DFT results

Measurements on unstrained SiO2 (P42/mnm) find an optical gap of 8.75 eV (single crystal, 290 K, optical absorption threshold). When beta-quartz SiO2 (+2% uniaxial strain along [11-20], other dimensions held) is calculated with PBE0@PBE, the theoretical smallest direct gap is 8.257 eV.
When the Ir-Al compound IrAl3 (space group Pm-3m) is calculated with PET-MAD-S 1.6 (machine-learned potential) (remark: without LO-TO splitting), the top optical phonon is 372 cm⁻¹.
When lithium molybdenum selenide (LiMoSe2) (space group R-3m) is calculated with PET-OMAD-S (machine-learned potential), the bulk modulus is 65 GPa.
When cuprite Cu2O is calculated with PBE+D4, the lowest optical phonon at the zone centre (negative if imaginary) is 65.72 cm⁻¹.
We ran PBEsol on molybdenum gallium aluminum carbide (Mo4GaAlC2) (space group P-6m2) and found that its density of states within about 0.2 eV of the Fermi level is 0.551 states/eV per atom.
When L10 FeNi (space group P4/mmm) (-3% uniaxial strain along [110]) is calculated with EAM (force field), the energy relative to the unstrained cell is 6.268 meV/atom and the uniaxial stress, positive in tension is -6.188 GPa.
When Ag6GeWS8 (space group Pm) is calculated with PBEsol, the volume is 21.8 Å³ per atom.
When InSbSe3 (space group C2/m) is calculated with LDA, the density of states within about 0.2 eV of the Fermi level is 0.205 states/eV per atom.
We ran MACE-MPA-0 (machine-learned potential) on manganese zinc oxide (MnZnO2) (space group Cm) (remark: doubtful) and found that its volume is 13.2 Å³ per atom.
When Hf2TiNbN4 (space group Pmn21) is calculated with rSCAN, the density of states within about 0.4 eV of the Fermi level is 0.342 states/eV per atom.
We ran r²SCAN on Li2Cr3NbO8 (space group Cc) and found that its largest spin moment on one atom is 2.850 μB.
When MgZn5O6 (space group P3m1) (+2% biaxial strain in the (0001) plane, other dimensions held) is calculated with PBEsol, the mean distance to the nearest neighbour is 2.001 Å, the shortest distance from Mg to its first shell of neighbours is 1.992 Å and the longest distance from Mg to its first shell of neighbours is 2.010 Å.
When CoPtPdNi (space group P4mm) is calculated with EAM (force field) (remark: without LO-TO splitting), the top optical phonon is 253 cm⁻¹.
When lead magnesium iodide (PbMg2I6) (space group R3m) (-2.4% uniaxial strain along [0001]) is calculated with PBE+D3(BJ), the mean transverse strain is 0.404 %.
When fluorite-type TbH2 (-1.5% biaxial strain in the (111) plane) is calculated with PBEsol (remark: not the ground state; doubtful: the cells may differ in a second way, such as a distortion that only some of them made, so their differences needn't come from the stated change), the density of states within about 0.2 eV of the Fermi level is 3.265 states/eV per atom.
We ran r²SCAN on lithium niobium oxide (LiNbO3) (space group Cmcm) (remark: doubtful: it includes the strain energy of another functional's geometry) and found that its energy relative to the R3c structure is 158.1 meV/atom.
When PbSnSSe (space group Pmm2) (-2.25% biaxial strain in the (001) plane) is calculated with PBE, the longest distance from S to its first shell of neighbours is 3.414 Å and the strain normal to the (001) plane is 2.147 %.
We ran r²SCAN on ordered Si0.5Ge0.3Sn0.2 (space group R3m) (+2.4% uniaxial strain along [0001], other dimensions held) and found that its mean distance to the nearest neighbour is 2.464 Å, its shortest distance from Si to its first shell of neighbours is 2.391 Å and its longest distance from Si to its first shell of neighbours is 2.632 Å.
When cobalt nickel silicide (Co3Ni5Si8) (space group Pm) (-2% uniaxial strain along [001]) is calculated with PBE, the longest distance from Co to its first shell of neighbours is 2.727 Å and the mean transverse strain is 0.962 %.
We ran rigid-ion Morse (force field) on magnesium zinc oxide (MgZn2O3) (space group Cm) (-1.2% biaxial strain in the (100) plane) and found that its volume is 11.7 Å³ per atom.
We ran LDA on PtSn4 (space group Ccce) and found that its energy of formation is -0.32 eV per atom.
When a freestanding sheet of ordered In0.5Ga0.5S is calculated with PW91 (remark: doubtful), the ionization potential is 6.45 eV.
We ran GFN1-xTB (tight binding) on Pb2SeTe (space group P4/mmm) (+0.75% uniaxial strain along [110]) (remark: without LO-TO splitting) and found that its top optical phonon is 92 cm⁻¹.
We ran optB86b-vdW on SiC2 (space group P-3m1) (+1% biaxial strain in the (0001) plane, other dimensions held) and found that its energy relative to the unstrained cell is 3.246 meV/atom and its mean in-plane stress, positive in tension is 5.522 GPa.